Computed values

Cu2GaAlO4 (space group P-3m1), +1.6% biaxial strain in the (0001) plane by GW (G0W0@PBE) → calculated band-gap energy 2.49 eV [observed: unstrained CuAl0.5Ga0.5O2 (alloy, R-3m): band gap 2.84 eV (optical absorption)]
TaW5Mo (space group Fmm2), -4.5% biaxial strain in the (001) plane by HSE06 hybrid DFT → calculated band-gap energy 0.00 eV